Computed values

Task: estimate the PBE+D3 result for a SiO2(100) slab [I41/amd] (7.0 Å film).
Answer: theoretical minimum vertical band gap 4.590 eV
When bulk SiO2 (P42/mnm) is measured, the optical gap is 8.75 eV (single crystal, 290 K, optical absorption threshold).

Task: estimate the r2SCAN+D4 result for an atomically thin sheet of InS [C2/m] (3 layers).
Answer: theoretical minimum vertical band gap 2.297 eV
In the lab, bulk InS (β, orthorhombic) shows a smallest direct gap of 2.58 eV.

Task: estimate the LDA result for an α-CsCl(110) slab [Pm-3m] (8.4 Å film).
Answer: theoretical minimum vertical band gap 4.436 eV
In experiments on bulk CsCl (Pm-3m), the band gap is 8.3 eV.

Q: What does WC give for a CuPt-ordered GaP0.5As0.5(11-20) slab (4.0 Å film)?
A: The theoretical minimum vertical band gap is 1.870 eV.
When GaP0.5As0.5 (alloy, F-43m) is measured, the smallest direct gap is 2.04 eV (polycrystal, 1e+17 carriers per cm³, 300 K, electroreflectance).

Q: What does GLLB-SC give for orthorhombic BaCl2 [Pnma]?
A: The theoretical minimum vertical band gap is 8.793 eV.

Task: estimate the HSE03 result for GeSi2 [P3m1].
Answer: theoretical minimum vertical band gap 1.752 eV

Q: What does HSE06 give for an Al3As2Sb(100) slab [Imm2] (6.2 Å film)?
A: The theoretical minimum vertical band gap is 0.929 eV.

Q: What does HSE06@PBE give for a Li2PdO2(010) slab [Immm] (3.8 Å film)?
A: The theoretical minimum vertical band gap is 3.003 eV.

Task: estimate the MS2 result for an ordered Ga0.5Al0.5As(010) slab [Pmc21] (20.8 Å film).
Answer: theoretical minimum vertical band gap 1.505 eV

Task: estimate the PBE result for an α-CdSO4(100) slab [Pmn21] (6.5 Å film).
Answer: theoretical minimum vertical band gap 3.351 eV

Task: estimate the HSE06@PBE result for the (11-20) surface of α-GeTe [R3m] (6.2 Å film).
Answer: theoretical minimum vertical band gap 1.042 eV

Q: What does PBE give for the (010) surface of orthorhombic MgSiN2 [Pna21] (6.5 Å film)?
A: The theoretical minimum vertical band gap is 2.961 eV.
Measurements on MgSiN2 (Pna21) find a smallest direct gap of 6.35 eV (film, optical transmittance).

Task: estimate the HSE06@PBE result for an ordered Mg0.5Cd0.5Se(10-10) slab [P63mc] (3.7 Å film).
Answer: theoretical minimum vertical band gap 3.059 eV

Task: estimate the HSE06@PBE result for Na2HF [P4/mmm].
Answer: theoretical minimum vertical band gap 6.224 eV

Task: estimate the HSE06 result for an atomically thin sheet of BiSbSe3 [R3m] (3 layers).
Answer: theoretical minimum vertical band gap 0.561 eV

Task: estimate the r2SCAN result for an atomically thin sheet of GaSBr [Pmmn] (2 layers).
Answer: theoretical minimum vertical band gap 1.824 eV